Calculated properties

Task: estimate the DFT-PBEsol result for monoclinic InGa3Al2P6 (Pm).
Answer: calculated band gap Eg 1.39 eV

Q: What does SCAN give for monoclinic InGaAl2N4 (Cm) (-2.4% uniaxial strain along [010])?
A: The calculated band gap Eg is 2.18 eV.

Task: estimate the DFT-HSE06 result for tetragonal ordered PbS0.2Te0.8 (I4/mmm).
Answer: calculated band gap Eg 0.71 eV

Task: estimate the DFT-PBEsol result for orthorhombic LiCaN (Pnma) (+1% biaxial strain in the (001) plane).
Answer: calculated band gap Eg 1.47 eV

Task: estimate the LDA (VWN) result for cubic SrCd3F8 (Pm-3m) (at 8 GPa).
Answer: calculated band gap Eg 3.52 eV

Task: estimate the RPBE+D3 result for Sb2Te3 (C2/c) (at 2 GPa).
Answer: calculated band gap Eg 0.00 eV
In the lab, Sb2Te3 (rhombohedral, R-3m) at ambient pressure shows a band gap of 0.3 eV.

Task: estimate the HSE06@PBE result for wurtzite InP (+1.6% uniaxial strain along [1-100], other dimensions held).
Answer: calculated band gap Eg 1.30 eV
Experimentally, InP (P63mc) has a band gap of 1.42 eV (nanostructure, 300 K, photoluminescence).

Q: What does PBE+D3 give for monoclinic Si2GeO6 (C2) (+3.6% biaxial strain in the (001) plane, other dimensions held)?
A: The calculated band gap Eg is 4.43 eV.

Task: estimate the DFT-PBEsol result for GeSi3O8 (C2) (-0.5% uniaxial strain along [010]).
Answer: calculated band gap Eg 4.77 eV

Task: estimate the DFT-PBEsol result for rhombohedral ordered Mg0.5Zn0.5O (R3m) (+0.8% biaxial strain in the (0001) plane).
Answer: calculated band gap Eg 1.39 eV
Experimentally, Mg0.5Zn0.5O (alloy) has a band gap of 4.5 eV (film, metastable solid solution).

Q: What does DFT-PBE give for a freestanding sheet of Mo4S6TeSe (-1.5% biaxial strain in its plane)?
A: The calculated band gap Eg is 1.65 eV.

Q: What does HSE03 give for wurtzite AlN (P63mc)?
A: The calculated band gap Eg is 5.16 eV.
In the lab, AlN (P63mc) shows a band gap of 6.0 eV (wurtzite, 300 K).

Task: estimate the RPBE result for monoclinic Sr4CuCoN4 (C2/m) (+1% biaxial strain in the (001) plane, other dimensions held) (remark: doubtful: the gap is so narrow that the bands may be crossed or inverted).
Answer: calculated band gap Eg 0.12 eV

Q: What does DFT-HSE06 give for 4H-Ge (P63/mmc) (+4.5% biaxial strain in the (0001) plane, other dimensions held)?
A: The calculated band gap Eg is 0.00 eV.

Q: What does optB88-vdW give for orthorhombic W2MoVS8 (Pmm2) (-1% biaxial strain in the (010) plane)?
A: The calculated band gap Eg is 0.00 eV.

Q: What does DFT-PBEsol give for monoclinic Ta2SnS6 (C2/m)?
A: The calculated band gap Eg is 0.00 eV.